First-principles data

At the a hybrid's calculation of manganese's light (HSE06 ΔSCF on r2SCAN+U's structure, scaled to measurement) level, monoclinic Sr2La2Mg2TaSbO12 (space group P2_1, no. 4) (ion: Mn4+) shows a Mn⁴⁺ ²E emission energy of 1.78 eV.